Computed values

Q: What does r²SCAN+D3(BJ) give for ScAs3Se4Te2 [Cm] (remark: without LO-TO splitting)?
A: The top optical phonon is 276 cm⁻¹.

Q: What does PET-OMAD-S (machine-learned potential) give for tungsten triselenide [Pm-3m] (ε_biax = +0.8% in the (001) plane) (remark: without LO-TO splitting)?
A: The top optical phonon is 252 cm⁻¹.

Q: What does GGA-PBEsol give for CaLaPt2As2 [P-3m1] (remark: without LO-TO splitting)?
A: The top optical phonon is 224 cm⁻¹.

Task: estimate the HSE06 result for PtTe5 [P2/m] (strained +1.12% in shear between [010] and [100]) (remark: without LO-TO splitting).
Answer: top optical phonon 173 cm⁻¹

Task: estimate the GGA-PBEsol result for LiInS2 [P-4m2] (remark: without LO-TO splitting).
Answer: top optical phonon 380 cm⁻¹
As measured, LiInS2 (Pna21) has a highest zone-centre phonon of 400.4 cm⁻¹ (single crystal, polarized infrared reflectivity fit).

Task: estimate the r²SCAN result for WRh [Pmma] (ε_biax = -1.2% in the (010) plane) (remark: without LO-TO splitting).
Answer: top optical phonon 235 cm⁻¹

Task: estimate the r²SCAN+D3(BJ) result for Ga2SeS [R3m] (remark: without LO-TO splitting).
Answer: top optical phonon 349 cm⁻¹
When GaSe0.5S0.5 (alloy, layered hexagonal, P63/mmc) is measured, the highest zone-centre phonon is 340 cm⁻¹ (Raman spectroscopy).

Task: estimate the GGA-PBEsol result for HgBe4S5 [I-4m2] (remark: without LO-TO splitting).
Answer: top optical phonon 634 cm⁻¹

Task: estimate the HSE06 result for Sb3Se2 [R-3m] (remark: without LO-TO splitting).
Answer: top optical phonon 188 cm⁻¹

Task: estimate the r²SCAN result for ordered Mg0.5Cd0.5Se [R3m] (remark: without LO-TO splitting).
Answer: top optical phonon 283 cm⁻¹

Q: What does MEAM (force field) give for PtNi5 [P-6m2] (ε_biax = +0.75% in the (0001) plane) (remark: without LO-TO splitting)?
A: The top optical phonon is 293 cm⁻¹.

Q: What does MACE-MPA-0 (machine-learned potential) give for HfNb2Mo3N6 [P312] (remark: without LO-TO splitting)?
A: The top optical phonon is 569 cm⁻¹.

Task: estimate the GGA-PBEsol result for NiAlGe [P4/nmm] (remark: without LO-TO splitting).
Answer: top optical phonon 357 cm⁻¹

Task: estimate the HSE06 result for silver sesquioxide [Fdd2] (remark: without LO-TO splitting).
Answer: top optical phonon 604 cm⁻¹

Q: What does GGA-PBEsol give for PtPdAgAl [P4mm] (remark: without LO-TO splitting)?
A: The top optical phonon is 345 cm⁻¹.

Task: estimate the HSE06 result for B19 TiPt [Pmma] (remark: without LO-TO splitting).
Answer: top optical phonon 259 cm⁻¹

Task: estimate the HSE06 result for L12 Pt3Ni (strained +4.5% in shear between [110] and [001]) (remark: without LO-TO splitting).
Answer: top optical phonon 220 cm⁻¹

Q: What does HSE06 give for YPdAs [P6_3mc] (remark: without LO-TO splitting)?
A: The top optical phonon is 214 cm⁻¹.

Q: What does GGA-PBEsol give for Cr2Pt3 [I4/mmm] (in the unit cell of V2Pt3) (remark: without LO-TO splitting)?
A: The top optical phonon is 282 cm⁻¹.

Q: What does GGA-PBEsol give for TiMo3Si2C6 [P3m1] (ε_[0001] = +1.5%, uniaxial) (remark: without LO-TO splitting)?
A: The top optical phonon is 752 cm⁻¹.

Q: What does r²SCAN give for ordered Si0.25Ge0.75 [R3m] (+3% biaxial strain in (0001), no Poisson relaxation) (remark: without LO-TO splitting)?
A: The top optical phonon is 392 cm⁻¹.

Q: What does GGA-PBEsol give for RbScO2 [P63/mmc] (-1% uniaxial strain along [1-100]) (remark: without LO-TO splitting)?
A: The top optical phonon is 588 cm⁻¹.

Task: estimate the GGA-PBEsol result for K2TlCl3 [Immm] (+1.5% biaxial strain in the (100) plane) (remark: without LO-TO splitting).
Answer: top optical phonon 141 cm⁻¹

Q: What does rVV10 give for disilicon hexabromide [R-3] (at 2 GPa) (remark: without LO-TO splitting)?
A: The top optical phonon is 545 cm⁻¹.

Q: What does GGA-PBEsol give for YWN3 [Ama2] (remark: without LO-TO splitting)?
A: The top optical phonon is 937 cm⁻¹.

Q: What does GGA-PBEsol give for Hg4Cu4As3P [I4mm] (remark: without LO-TO splitting)?
A: The top optical phonon is 291 cm⁻¹.

Q: What does HISS give for LaZnGe [P4/nmm] (remark: without LO-TO splitting)?
A: The top optical phonon is 184 cm⁻¹.

Q: What does PET-OMat-S+D3(BJ) (machine-learned potential) give for MgZn2Cl6 [C2/m] (remark: without LO-TO splitting)?
A: The top optical phonon is 331 cm⁻¹.

Task: estimate the r²SCAN result for TlAlMo2O8 [P-3m1] (remark: without LO-TO splitting).
Answer: top optical phonon 1014 cm⁻¹

Q: What does HSE06 give for rock-salt VC [Fm-3m] (+2.25% shear strain between [110] and [001]) (remark: without LO-TO splitting)?
A: The top optical phonon is 560 cm⁻¹.

Task: estimate the r²SCAN result for Sc2NbVO7 [Cm] (remark: without LO-TO splitting).
Answer: top optical phonon 878 cm⁻¹

Task: estimate the GGA-PBEsol result for MgCuP [P6_3mc] (remark: without LO-TO splitting).
Answer: top optical phonon 323 cm⁻¹